Computed values

Task: estimate the LDA result for Hf2InN [R3m, rhombohedral] (remark: doubtful: it includes the strain energy of another functional's geometry).
Answer: energy of formation -1.27 eV per atom

Task: estimate the SCAN result for Be5STe4 [Imm2, orthorhombic] (remark: doubtful: it includes the strain energy of another functional's geometry).
Answer: energy of formation -0.56 eV per atom

Task: estimate the MACE-MPA-0 (machine-learned potential) result for Ti2VZn [P4/mmm, tetragonal].
Answer: energy of formation -0.09 eV per atom

When YBr3 (R-3) is measured, the formation enthalpy is -845.6 kJ/mol, or -2.191 eV/atom (298 K, solution calorimetry in 4 N HX).
Q: What does r2SCAN+D3(BJ) give for yttrium bromide (YBr3) [C2/m, monoclinic]?
A: The energy of formation is -2.37 eV per atom.